{"compound": "trigonal Ge3As4", "space_group": "P31c, trigonal", "method": "DFT-PBEsol", "lattice constant a [Å]": 10.31, "lattice constant c [Å]": 7.380}
{"compound": "rhombohedral BiSbSe3", "space_group": "R3m, rhombohedral", "method": "PBE+D3(BJ)", "lattice constant a [Å]": 4.083, "lattice constant c [Å]": 28.16, "density [g/cm³]": 6.955, "mean distance to the nearest neighbour [Å]": 2.865, "mean spacing of the layers [Å]": 9.386}
{"compound": "rhombohedral InCu3O2", "space_group": "R-3m, rhombohedral", "method": "DFT-PBEsol", "lattice constant a [Å]": 5.743, "lattice constant c [Å]": 9.727}
{"compound": "NbAs", "space_group": "I41md", "method": "DFT-PBE", "lattice constant a [Å]": 3.473, "lattice constant c [Å]": 11.75, "expt.": "a = 3.453, c = 11.672 Å"}
{"compound": "B1 AlN", "system": "aluminum-site germanium, 1 in 16", "method": "DFT-PBE", "lattice constant a [Å]": 4.100, "mean distance from the doped site to its 6 nearest neighbours [Å]": 2.120, "change in volume per atom [%]": 2.476}
{"compound": "monoclinic W3MoGeSi7", "space_group": "Pm, monoclinic", "method": "DFT (r2SCAN)", "lattice constant a [Å]": 4.540, "lattice constant b [Å]": 4.563, "lattice constant c [Å]": 7.892, "β of the conventional cell [°]": 90.30}
{"compound": "Cu", "space_group": "Fm-3m", "system": "Ag substituting for Cu, 1 in 27", "method": "DFT-PBEsol", "remark": "doubtful: the cell may not be fully relaxed", "lattice constant a [Å]": 3.582, "mean distance from the doped site to its 12 nearest neighbours [Å]": 2.574, "change in volume per atom [%]": 1.938}
{"compound": "tetragonal Ba2TaSnO6", "space_group": "P4/mmm, tetragonal", "method": "DFT-PBE", "lattice constant a [Å]": 4.196, "lattice constant c [Å]": 8.592}
{"compound": "rhombohedral La4Ti3O12", "space_group": "R-3, rhombohedral", "system": "lanthanum-site zirconium (6-fold site), 1 in 8", "method": "DFT-PBE", "lattice constant a [Å]": 5.565, "lattice constant c [Å]": 26.32, "mean distance from the doped site to its 6 nearest neighbours [Å]": 2.155, "change in volume per atom [%]": -1.355}
{"compound": "triclinic Ga4Al4As3Sb5", "space_group": "P1, triclinic", "system": "antimony-site phosphorus (site 5 of 5), 1 in 10", "method": "DFT-PBE", "lattice constant a [Å]": 4.230, "lattice constant b [Å]": 7.325, "lattice constant c [Å]": 14.54, "mean distance from the doped site to its 4 nearest neighbours [Å]": 2.457, "change in volume per atom [%]": -2.413}
{"compound": "orthorhombic ordered AlP0.5As0.5", "space_group": "Pmc2_1, orthorhombic", "method": "DFT-PBE", "lattice constant a [Å]": 3.964, "lattice constant b [Å]": 6.866, "lattice constant c [Å]": 6.509, "density [g/cm³]": 2.997, "mean distance to the nearest neighbour [Å]": 2.408, "mean distance from P to its 4 nearest neighbours [Å]": 2.394}
{"compound": "orthorhombic LaTaO4", "method": "DFT-PBE", "lattice constant a [Å]": 3.974, "lattice constant b [Å]": 14.96, "lattice constant c [Å]": 5.668, "expt.": "a = 3.948, b = 14.688, c = 5.679 Å (diffraction, on the paper's own axes)"}
{"compound": "orthorhombic ZrO2", "space_group": "Pnma, orthorhombic", "system": "oxygen-site nitrogen (3-fold site), 6.25% N", "method": "DFT-PBEsol", "lattice constant a [Å]": 7.656, "lattice constant b [Å]": 3.433, "lattice constant c [Å]": 5.417, "mean distance from the doped site to its 3 nearest neighbours [Å]": 2.143, "change in volume per atom [%]": 0.605}
{"compound": "B2 PdCu", "space_group": "Pm-3m", "method": "DFT (r2SCAN)", "lattice constant a [Å]": 2.984, "expt.": "a = 3.004 Å (CsCl type)"}
{"compound": "tetragonal LiOH", "space_group": "P4/nmm, tetragonal", "system": "lithium-site lead, under -1% of biaxial strain in the (001) plane, 1 in 8", "method": "PBE+D3(BJ)", "lattice constant a [Å]": 3.471, "lattice constant c [Å]": 4.373, "mean distance from the doped site to its 4 nearest neighbours [Å]": 2.336, "change in volume per atom [%]": 6.481}
{"compound": "cubic ZrCu2Cd", "space_group": "Fm-3m, cubic", "system": "copper-site palladium, 1 in 16", "method": "DFT-PBE", "lattice constant a [Å]": 6.420, "mean distance from the doped site to its 8 nearest neighbours [Å]": 2.811, "change in volume per atom [%]": 0.714}